Formula & Symmetry & System & Functional & Remark & Result & experiment \\
\hline
Mn2AlSb (manganese aluminum antimonide) & - & (100)-oriented slab, film thickness ~10 Å, plane indexed on the ordered lattice, As replacing the outermost Sb atoms & r²SCAN & - & work function 4.17 eV & - \\
Al5P3As2 & R3m, #160 & - & PET-OMat-S+D3(BJ) (machine-learned potential) & - & shear modulus (Hill average) 43.77 GPa; Young's modulus (Hill average) 111.5 GPa; elastic constant C11 149.2 GPa; elastic constant C12 53.21 GPa; elastic constant C13 43.27 GPa; elastic constant C33 160.3 GPa & - \\
TiZrSrBaO6 & Pmmm, #47 & - & GGA-PBE & - & volume 13.7 Å³ per atom & - \\
(110)-oriented beta-SrSi2 surface & I41/amd, #141 & 4.7 Å thick film & GGA-PBE & - & work function 2.95 eV & - \\
Nb2WCrN2 (niobium tungsten chromium nitride) & P4mm, #99 & - & PET-OMat-S (machine-learned potential) & - & lowest optical phonon at the zone centre (negative if imaginary) 118.6 cm⁻¹ & - \\
1T-SnSe2 & - & two-dimensional (2D) nanosheet, 1-layer slab & HSEsol & - & electron affinity 5.18 eV & SnSe2 (P-3m1): electron affinity 5.18 eV (n-type) \\
BN & P-6m2, #187 & - & DFT-LDA & - & volume 8.7 Å³ per atom & BN (F-43m): volume 5.91 Å³/atom (diffraction) \\
antifluorite Mg2Sn & Fm-3m & - & PET-OMat-S (machine-learned potential) & - & volume 26.3 Å³ per atom & volume 25.73 Å³/atom (diffraction) \\
layered TiLiO2 & R-3m, #166 & - & GGA-PBE & - & density of states within about 0.4 eV of the Fermi level 0.405 states/eV per atom & - \\
InGa3As4 (indium gallium arsenide) & Amm2, #38 & neutral vacant As site (next to 2 Ga and 2 In), calculated in a cell of 32 atoms & GGA-PBE & doubtful: the moment doesn't fit the electron count, so bands are partly filled on this k-mesh & net spin moment of the cell 0.628 μB; largest spin moment on one atom 0.050 μB & - \\
TiMoSi4 & F222 & - & GGA-PBEsol & - & density of states within about 0.2 eV of the Fermi level 0.346 states/eV per atom & - \\
(11-20)-oriented GaInNSb surface & P3m1, #156 & 5.8 Å thick film & GGA-PBEsol & - & surface energy 0.41 J/m² & - \\